DFT results

Formula & Space group & Method & Remark & Atomic volume [Å^3/atom] & expt. \\
\hline
Y2CrFe3Co2C2 & Fmmm & PET-OMat-S (machine-learned potential) & - & 12.4 & - \\
Mg4SeO3 & Pm-3m & vdW-DF2 & - & 13.2 & - \\
SnS2 & P4_2/nmc & r²SCAN+D3(BJ)-ATM & - & 26.1 & - \\
HfZrTi2S4Se4 & C2/m & r²SCAN+D3(BJ) & - & 22.1 & - \\
GaTeSiAs & P3m1 & rev-vdW-DF2 & - & 26.4 & - \\
Mo2AlSiGe2 & Amm2 & PBEsol & - & 14.4 & - \\
MoPd2 & Immm & r2SCAN & - & 14.9 & - \\
NiAuAgIn2 & P3m1 & PET-OMat-S (machine-learned potential) & - & 19.6 & - \\
Tl2Te3 & C2/c & PBEsol & - & 31.6 & Tl2Te3 (Cc): volume 32.91 Å³/atom (diffraction) \\
ZrNbGa & I4/mmm & PBEsol & - & 18.4 & - \\
LaIr2In2 & I4/mmm & PBEsol & - & 21.6 & - \\
Sc2Ag3Ga2 & Cmmm & PBEsol & - & 17.6 & - \\
Cs3K2AgBi2 & C2/m & PET-MAD-S 1.6 (machine-learned potential) & - & 43.0 & - \\
Fe2CoB2 & P4/mbm & r2SCAN & doubtful & 8.7 & - \\
orthorhombic Cr2B & - & PBEsol & - & 9.1 & Cr2B (I4/mcm): volume 9.67 Å³/atom (diffraction) \\
NiAuIn4 & P4/mmm & r2SCAN & - & 21.5 & - \\